Calculated properties

[DFT-PBEsol] Sn2Nb (Fddd, orthorhombic): formation enthalpy = -0.21 eV/atom
[PET-MAD-S 1.6 (machine-learned potential)] SnGeBi4Te8 (Cm, monoclinic) (remark: doubtful: it includes the strain energy of another functional's geometry): formation enthalpy = -0.22 eV/atom
[SCAN] α-silicon nitride (remark: doubtful: it includes the strain energy of another functional's geometry): formation enthalpy = -1.34 eV/atom [measured: formation enthalpy -828.7 kJ/mol (powder, 298.15 K, fluorine combustion calorimetry)]
[DFT-r2SCAN] AlIn5AsNSb4 (Pm, monoclinic): formation enthalpy = -0.12 eV/atom
[WC] ordered Sn0.5Ge0.5O2 (P2, monoclinic) (remark: doubtful: it includes the strain energy of another functional's geometry): formation enthalpy = -1.48 eV/atom
[SevenNet-l3i5+D3(BJ) (machine-learned potential)] 1T-SnSe2 (P-3m1): formation enthalpy = -0.37 eV/atom [measured: formation enthalpy -124.7 kJ/mol, or -0.4308 eV/atom (298 K)]
[PET-MAD-S 1.6 (machine-learned potential)] HfZrAu3In3 (Fmm2): formation enthalpy = -0.35 eV/atom
[DFT-PBE] Ta3NbAs4O20 (Pm): formation enthalpy = -2.02 eV/atom
[PBE+D3(BJ)] ReMoS4 (Pm, monoclinic): formation enthalpy = -0.71 eV/atom
[DFT-r2SCAN] rock-salt yttrium nitride (Fm-3m, cubic): formation enthalpy = -2.03 eV/atom [measured: formation enthalpy -71.5 kcal/mol, or -1.55 eV/atom (fcc, 298 K)]
[DFT-PBEsol] NiPdRuSi6 (I4mm, tetragonal) (remark: doubtful: it includes the strain energy of another functional's geometry): formation enthalpy = -0.36 eV/atom
[PBE+D3(BJ)] BiSb3Te6 (Pm), sheet, 1 layer: formation enthalpy = -0.06 eV/atom
[PET-OMat-S+D3(BJ) (machine-learned potential)] antimony selenide (Pnma, orthorhombic), 2D sheet, layer count 1: formation enthalpy = -0.14 eV/atom
[SevenNet-0 (machine-learned potential)] FeNi (R-3m, rhombohedral): formation enthalpy = -0.02 eV/atom
[DFT-PBEsol] magnesium phosphide (Pn-3m, cubic): formation enthalpy = -0.47 eV/atom [measured: Mg3P2 (Ia-3): formation enthalpy -0.962 eV/atom (298 K)]
[TPSS] VGaBa2O6 (Fm-3m, cubic) (remark: doubtful: it includes the strain energy of another functional's geometry): formation enthalpy = -2.51 eV/atom
[SevenNet-0 (machine-learned potential)] Si6GeC2Sn3 (Cm, monoclinic) (remark: doubtful: it relaxed to a cell whose proportions differ from the given one's by over 8%): formation enthalpy = 0.31 eV/atom
[MACE-MPA-0 (machine-learned potential)] Mg3ZnHg2O6 (C2): formation enthalpy = -1.73 eV/atom
[AM05] Al3Ti4Si5 (Cm, monoclinic) (remark: doubtful: it includes the strain energy of another functional's geometry): formation enthalpy = -0.58 eV/atom
[PBE+D3(BJ)] Sb6Te5Se (P3m1, trigonal): formation enthalpy = -0.13 eV/atom
[DFT-PBEsol] corundum-type indium oxide (R-3c, rhombohedral): formation enthalpy = -1.61 eV/atom [measured: formation enthalpy -925.92 kJ/mol, or -1.9193 eV/atom (α, 298 K)]
[DFT (LDA)] wurtzite indium phosphide (P63mc, hexagonal): formation enthalpy = -0.20 eV/atom [measured: InP (F-43m): formation enthalpy -88.7 kJ/mol, or -0.46 eV/atom (298 K)]
[DFT-PBE] Zn2HgCd2Te5 (Cm, monoclinic): formation enthalpy = -0.39 eV/atom
[optB88-vdW] ordered Ta0.75Nb0.25Cr2 (P3m1, trigonal) (remark: doubtful: it includes the strain energy of another functional's geometry): formation enthalpy = -0.06 eV/atom
[PBE+D3] Ga2NAs (R3m): formation enthalpy = -0.12 eV/atom
[r2SCAN+D3(BJ)] cubic lutetium dihydride (remark: doubtful: it includes the strain energy of another functional's geometry): formation enthalpy = -0.80 eV/atom [measured: formation enthalpy -49.5 kcal/mol (from dissociation pressures)]
[MACE-MPA-0 (machine-learned potential)] WRe3S4Se4 (R3m, rhombohedral) (remark: doubtful: it includes the strain energy of another functional's geometry): formation enthalpy = -0.35 eV/atom
[DFT-PBEsol] AlMgPO5 (P21/c, monoclinic): formation enthalpy = -2.77 eV/atom [measured: AlMgPO5 (phase not stated): formation enthalpy -2394 kJ/mol]
[PET-OMAD-S (machine-learned potential)] PbSiS3 (R3c): formation enthalpy = -0.45 eV/atom
[DFT-PBE] ordered Na0.5K0.5Cl (R-3m, rhombohedral): formation enthalpy = -1.89 eV/atom
[PBE+D3(BJ)] ordered Ga1.5Al0.5O3 (R3, rhombohedral): formation enthalpy = -2.20 eV/atom
[DFT-PBE] Al5GaSb5As (Pm, monoclinic) (remark: doubtful: it includes the strain energy of another functional's geometry): formation enthalpy = -0.21 eV/atom